Computed values

According to PBE+U, Li2Ni3NbO8 (P6_3mc) has a magnetic moment per atom of 0.21 Bohr magnetons per atom.
At the DFT-PBE level, V4CN3 (Cmmm) (constrained to the Nb4CN3 lattice) (remark: doubtful) shows a magnetic moment per atom of 0.13 Bohr magnetons per atom.
At the DFT-PBEsol level, KLiMn3O6 (C2) (external pressure of 12 GPa) shows a magnetic moment per atom of 0.27 Bohr magnetons per atom.
At the DFT-PBE level, CoSi3P3 (P2_1) shows a magnetic moment per atom of 0.00 Bohr magnetons per atom.
At the PBE+U level, maricite-type MgAgVO4 shows a magnetic moment per atom of 0.00 Bohr magnetons per atom.
Experiment gives Fe (Im-3m) a saturation moment per atom of 2.2 μB (bcc). According to PW91, bcc Fe (Im-3m) has a magnetic moment per atom of 2.19 Bohr magnetons per atom.
According to DFT-r2SCAN, TiCuBi (P63/mmc) has a magnetic moment per atom of 0.39 Bohr magnetons per atom.
At the DFT-PBEsol level, W4CrN5 (I4/m) (at 3 GPa) shows a magnetic moment per atom of 0.32 Bohr magnetons per atom.